DFT results

formula, space group, theory, result, expt.
CaO₆SnTe, "P312, trigonal", HSE06, calculated smallest direct gap 4.84 eV, -
IrSb₂, "P2₁/c, monoclinic", HSE06, calculated smallest direct gap 1.12 eV, -
Ba₃NaO₂₁Ta₃Ti₅, "Cmc2₁, orthorhombic", r2SCAN, calculated smallest direct gap 2.77 eV, -
CaO₄Y₂, "Pnma, orthorhombic", PBE0, calculated smallest direct gap 6.13 eV; mass per unit volume 4.84 g/cm3; energy relative to competing phases 68 meV/atom, -
Na₃O₆SbSr₂, "Fddd, orthorhombic", PBE0, calculated smallest direct gap 4.92 eV; mass per unit volume 4.44 g/cm3; energy relative to competing phases 5 meV/atom, -
BeCd₃S₄, "P-43m, cubic", r2SCAN, calculated smallest direct gap 2.20 eV, -
As₂Ba₂CuO₈, "C2/m, monoclinic", HSE06, calculated smallest direct gap 4.27 eV; calculated E_g (with SOC) 4.20 eV, -
BaBi₂O₆, "P-31m, trigonal", r2SCANh, calculated smallest direct gap 2.80 eV; mass per unit volume 6.95 g/cm3; energy relative to competing phases -5 meV/atom, band gap = 1.93 eV (PbSb2O6 type)
Ga5As3S3, Pmm2, r2SCAN+rVV10, calculated smallest direct gap 1.31 eV, -
kyawthuite (BiSbO4), C2/c, HSE06, calculated smallest direct gap 4.39 eV; calculated E_g (with SOC) 4.06 eV; mass per unit volume 8.25 g/cm3; energy relative to competing phases -67 meV/atom, -
Al₂S₄Sr, "Cccm, orthorhombic", HSE06, calculated smallest direct gap 5.02 eV, -
O₁₆Sr₂Zr₇, "R-3, rhombohedral", r2SCAN, calculated smallest direct gap 4.73 eV, -
Ca₃O₁₂Si₃Ti₂ garnet, -, HSE06, calculated smallest direct gap 3.12 eV, -
In₃S₆Sb, "P2₁/m, monoclinic", HSE06, calculated smallest direct gap 2.31 eV, -
ordered GaAs₀.₇₅P₀.₂₅, "P-43m, cubic", HSE06, calculated smallest direct gap 1.76 eV, "GaAs0.75P0.25 (alloy, F-43m): band gap = 1.72 eV (film, photoluminescence)"
Ba3GaSbO7, I4mm, HSE06, calculated smallest direct gap 3.28 eV; mass per unit volume 6.61 g/cm3; energy relative to competing phases 50 meV/atom, -